With GW (G0W0 from r2SCAN), we obtain for tungsten(IV) sulfide (WS₂) (P6₃/mmc) (constrained to the WSe₂ lattice) a computed smallest direct gap of 1.901 eV. When WS2 (P63/mmc) is measured, the smallest direct gap is 1.97 eV (roughly, as the A exciton's energy, at an unstated temperature, by spectroscopic ellipsometry, on exfoliated multilayer flakes).